Calculated properties

rhombohedral Al2Ga2Sc3LuO12 (space group R3) by GGA-PBEsol → theoretical band gap 4.27 eV
low cristobalite (SiO2), (001) slab, 8.8 Å film by HSE06@PBE → theoretical band gap 5.54 eV; vs measured: bulk SiO2 (quartz, P3121): band gap = 9.0 eV (approximate)
orthorhombic ordered InTe0.5S0.5 (space group Pmn2_1), (100) slab, 4.3 Å film by HSEsol → theoretical band gap 1.73 eV
rhombohedral ordered SnSe1.5S0.5 (space group R-3m) by PW91 → theoretical band gap 0.35 eV
tetragonal ordered Hf0.25Ti0.75O2 (space group I-42m) by MS2 → theoretical band gap 2.92 eV
orthorhombic InBr (space group Cmcm), two-dimensional crystal, 3 layers by DFT-LDA → theoretical band gap 1.23 eV; vs measured: InBr (Cmcm): band gap = 2.13 eV (an indirect exciton gap, at 2 K, by wavelength-modulated absorption, on a single crystal)
trigonal AlBaSiH (space group P3m1), (11-20) slab, 10.8 Å film by HSE03 → theoretical band gap 0.80 eV
2H-LiNbS2 (space group P63/mmc) by GGA-PBEsol → theoretical band gap 0.66 eV